DFT results

We ran r²SCAN+rVV10 on PtTi (space group P213) (on the lattice of PtAl) and found that its calculated electronic band gap is 0.00 eV. We ran DFT (r2SCAN) on Mg2TeSO8 (space group P-4m2) (remark: doubtful) and found that its m<sub>h</sub>* (harmonic average over directions) is 3.300 mₑ. We ran MS-PBEl on Zr<sub>2</sub>GeAsTe<sub>2</sub> (space group P-4m2) and found that its calculated electronic band gap is 0.00 eV. We ran LDA+SOC on RuN4 (space group P-1) and found that its DOS within ~0.2 eV of E<sub>F</sub> is 0.343 states/eV per atom. Measurements on unstrained Ba2MnP2O8 (P21/c) find a volume of 14.89 Å³/atom (diffraction). When Ba<sub>2</sub>MnP<sub>2</sub>O<sub>8</sub> (space group C2/m) (biaxially strained by -0.8% in the (001) plane) is calculated with CHGNet 0.3.0 (machine-learned potential), the volume is 17.0 A^3/atom. When NbRu<sub>2</sub>Zn (space group Fm-3m) is calculated with vdW-DF-cx, the compression modulus is 241 GPa. When Zr<sub>4</sub>N<sub>2</sub>O<sub>5</sub> (space group I4cm) (biaxially strained by -2% in the (110) plane) is calculated with DFT (r2SCAN), the lowest ω<sub>opt</sub>(Γ) (< 0 if imaginary) is 133.2 cm-1, the mean high-frequency relative permittivity is 5.978 and the mean long-wavelength refractive index is 2.445. We ran PBE0-1/3 on K<sub>2</sub>ScTlCl<sub>6</sub> (space group R3) (R3-ordered, unlike-pair fraction 80%) and found that its calculated electronic band gap is 6.38 eV. We ran PBEsol+DMFT on MnCo<sub>2</sub>PdNi<sub>4</sub> (space group Pmmm) and found that its long-time d-shell moment in the paramagnet (maximum over sites) is 3.212 Bohr magnetons and its largest instantaneous d-electron local moment is 3.463 Bohr magnetons. When InSbTe<sub>2</sub> (space group C2/m) (at a pressure of 1 GPa) is calculated with MACE-MPA-0 (machine-learned potential), the volume is 36.6 A^3/atom. We ran TM on RuZrNbN<sub>2</sub> (space group R3m) (-3% strain applied along the [0001] axis) and found that its DOS within ~0.2 eV of E<sub>F</sub> is 0.619 states/eV per atom. When NbS<sub>2</sub> (space group R-3m) (-1% strain applied along the [11-20] axis) is calculated with rev-vdW-DF2, the DOS within ~0.2 eV of E<sub>F</sub> is 0.600 states/eV per atom, the mean Fermi velocity ⟨v<sub>F</sub>⟩ is 4.322 10⁵ m/s, the strain energy per atom is 0.785 meV/atom and the stress along the uniaxial loading direction (positive for tension) is -1.472 GPa. We ran DFT (r2SCAN) on VNbO<sub>4</sub> (space group I-4m2) and found that its net spin moment is 0.33 Bohr magnetons per atom. When Nb<sub>2</sub>Sn<sub>3</sub>Ge (space group Fdd2) (+2.4% strain applied along the [001] axis) is calculated with DFT (r2SCAN), the DOS within ~0.4 eV of E<sub>F</sub> is 0.493 states/eV per atom, the strain energy per atom is 4.616 meV/atom and the stress along the uniaxial loading direction (positive for tension) is 2.425 GPa. We ran BLYP on HfRu<sub>3</sub>C (space group Pm-3m) (biaxially strained by -0.8% in the (110) plane) and found that its calculated electronic band gap is 0.00 eV. When WMo<sub>4</sub> (space group C2/m) is calculated with GAM, the DOS within ~0.2 eV of E<sub>F</sub> is 0.564 states/eV per atom.